Experiment gives unstrained V (Im-3m) a plasma energy of 4.9 eV (295 K, Drude fit), a plasma energy of 4.92 eV (from infrared Drude fit, optical) and a plasma energy of 5.2 eV. At the DFT (PBE) level, body-centered cubic vanadium (biaxial ε<sub>∥</sub> = -0.5%, (001) plane) shows a near-Fermi-level density of states (DOS, window half-width ≈ 0.2 eV) of 1.789 states/eV per atom, an average v<sub>F</sub> of 3.908 10⁵ m/s, an orientationally averaged unscreened plasma frequency of 8.099 eV, an in-plane Drude plasma frequency of 8.117 eV, an ω<sub>p</sub> ∥ c of 8.063 eV and a ρ × λ (directional average) of 3.481 10⁻¹⁶ Ω m².